{"formula": "Ge2Si3Sn5", "sg": "R3m", "case": "-1.5% uniaxial strain along [0001]", "xc": "PET-MAD-S 1.6 (machine-learned potential)", "strain energy E_s [meV/atom]": 1.611, "uniaxial stress (tension positive) [GPa]": -1.296}
{"formula": "MnSiV2", "sg": "Fm-3m", "xc": "DFT-PBEsol", "density of states within about 0.2 eV of the Fermi energy [states/eV per atom]": 1.361, "average v_F [10⁵ m/s]": 2.410, "maximum local spin moment [μB]": 0.889, "spin polarisation of the electronic states near the Fermi level [%]": 35.68}
{"formula": "Ag2CaO4Si", "sg": "I-42m", "xc": "SevenNet-0 (machine-learned potential)", "volume per atom [Å³/atom]": 13.8}
{"formula": "beta-Ga2O3", "case": "+1% uniaxial strain along [010]", "xc": "DFT-PBE", "volume per atom [Å³/atom]": 11.1, "measured": "unstrained Ga2O3 (C2/m): volume 10.44 Å³/atom (273 K, diffraction)"}
{"formula": "S3SeW2", "sg": "P-3m1", "case": "P-3m1 order with 5% unlike pairs", "xc": "r2SCAN0", "remark": "doubtful: it includes the strain energy of another functional's geometry", "ΔE vs. P3m1 order [meV/atom]": 0.607}
{"formula": "Ba3ZrTi2O9", "sg": "Pmm2", "case": "at 3 GPa", "xc": "r2SCAN+rVV10", "average electron effective mass [m_0]": 0.82}
{"formula": "Al3N2As", "sg": "P3m1", "xc": "PET-MAD-S 1.6 (machine-learned potential)", "G_Hill [GPa]": 59.93, "E_VRH [GPa]": 156.3, "elastic stiffness coefficient c11 [GPa]": 192.8, "elastic stiffness coefficient c12 [GPa]": 74.75, "elastic stiffness coefficient c13 [GPa]": 100.8, "elastic stiffness coefficient c33 [GPa]": 289.8}
{"formula": "Pb2SeTe", "sg": "P3m1", "xc": "PW91", "computed bandgap [eV]": 0.90, "measured": "PbSe0.5Te0.5 (alloy, Fm-3m): band gap 0.3 eV (300 K, optical gap)"}
{"formula": "FeNi6Pt", "sg": "Fm-3m", "xc": "MACE-MPA-0 (machine-learned potential)", "volume per atom [Å³/atom]": 11.8}
{"formula": "C5Ta3TiV", "sg": "I4mm", "case": "+2.25% uniaxial strain along [001]", "xc": "DFT-PBE", "cell length a [angstrom]": 3.107, "unit cell dimension c [angstrom]": 22.46, "density ρ [g cm⁻³]": 10.75, "mean nearest-neighbour distance [angstrom]": 2.190, "shortest V nearest-neighbour distance [angstrom]": 2.197, "distance from V to its farthest first-shell neighbor [angstrom]": 2.213}
{"formula": "8H-CSi", "xc": "SevenNet-l3i5 (machine-learned potential)", "volume per atom [Å³/atom]": 10.5, "measured": "volume 10.34 Å³/atom (8-layer polytype, diffraction)"}
{"formula": "N3TiZr2", "sg": "P-3m1", "xc": "PET-OMAD-S (machine-learned potential)", "formation enthalpy [eV per atom]": -1.93}
{"formula": "C3Ge3Si5Ta", "sg": "Cm", "xc": "DFT-r2SCAN", "mean Ta-site bond distance (CN = 4) [angstrom]": 2.414}
{"formula": "Au4Pt", "sg": "Im-3m", "xc": "RPBE", "remark": "doubtful", "density of states within about 0.2 eV of the Fermi energy [states/eV per atom]": 0.471}
{"formula": "As2PbSi", "case": "2D form", "xc": "DFT-HSE06", "remark": "doubtful", "valence band maximum below the vacuum level [eV]": 4.10}
{"formula": "K2NiF4-type CrO4Sr2", "xc": "DFT-PBE", "density of states within about 0.2 eV of the Fermi energy [states/eV per atom]": 0.398, "spin polarisation of the electronic states near the Fermi level [%]": 98.85, "maximum local spin moment [μB]": 1.801}
{"formula": "As2B3P", "sg": "Imm2", "case": "+2.4% biaxial strain in the (100) plane, other dimensions held", "xc": "rev-vdW-DF2", "lowest optical-branch frequency at the BZ center (negative for an imaginary mode) [cm-1]": 179.6}
{"formula": "vacancy-ordered double perovskite Cs2PdBr6", "sg": "Fm-3m", "xc": "WC", "volume per atom [Å³/atom]": 33.1}
{"formula": "GeSbSe", "sg": "Pnna", "case": "+1.5% biaxial strain in the (001) plane", "xc": "HSE06@PBE", "computed bandgap [eV]": 1.16}
{"formula": "Bi2GeSb2Te7", "sg": "P3m1", "case": "-1.5% biaxial strain in the (0001) plane", "xc": "DFT-r2SCAN", "computed smallest direct gap [eV]": 0.408}
{"formula": "Fe3RuSi4", "sg": "R3", "xc": "PET-OMat-S (machine-learned potential)", "lowest optical-branch frequency at the BZ center (negative for an imaginary mode) [cm-1]": 183.2}
{"formula": "Ga8SSe3Te4", "sg": "P3m1", "xc": "PBE+D3(BJ)", "formation enthalpy [eV per atom]": -0.41}
{"formula": "Cs6CdZnBr10", "sg": "I-42m", "xc": "DFT-PBE", "cell length a [angstrom]": 9.889, "unit cell dimension c [angstrom]": 15.79, "density ρ [g cm⁻³]": 3.816, "mean nearest-neighbour distance [angstrom]": 3.046, "shortest Br nearest-neighbour distance [angstrom]": 2.441, "distance from Br to its farthest first-shell neighbor [angstrom]": 4.556}
{"formula": "CdMg4O5", "sg": "I-4m2", "xc": "DFT-PBEsol", "remark": "without LO-TO splitting", "highest optical phonon frequency at Γ [cm-1]": 638}
{"formula": "S2Sn3Te", "sg": "I4/mmm", "xc": "r2SCAN+rVV10", "computed bandgap [eV]": 0.00}
{"formula": "Al6C10Hf3Zr3", "sg": "P3m1", "case": "+1.5% biaxial strain in the (11-20) plane", "xc": "PET-OMAD-S (machine-learned potential)", "strain energy E_s [meV/atom]": 6.545, "half-trace of the in-plane stress tensor (compression negative) [GPa]": 5.777}
{"formula": "As2Ga3P", "sg": "P3m1", "xc": "DFT-PBE", "isotropic aggregate V_S [km s⁻¹]": 3.041, "Debye temperature Θ_D from the average sound velocity [K]": 354.1}
{"formula": "BaSrZr2O6", "sg": "Amm2", "xc": "DFT-PBEsol", "distance from Zr to its farthest first-shell neighbor [angstrom]": 2.110}
{"formula": "CdTe2Zn", "sg": "P-4m2", "case": "-1% uniaxial strain along [100]", "xc": "bond-order (force field)", "volume per atom [Å³/atom]": 30.5}
{"formula": "AsGa2N", "sg": "R3m", "case": "+0.75% uniaxial strain along [1-100]", "xc": "MACE-MPA-0 (machine-learned potential)", "volume per atom [Å³/atom]": 17.4}
{"formula": "O6Ti3V", "sg": "R3", "xc": "DFT-PBE", "computed bandgap [eV]": 0.00}
{"formula": "CO6Si2", "sg": "C2", "xc": "SevenNet-l3i5 (machine-learned potential)", "G_Hill [GPa]": 60.57, "E_VRH [GPa]": 142.1}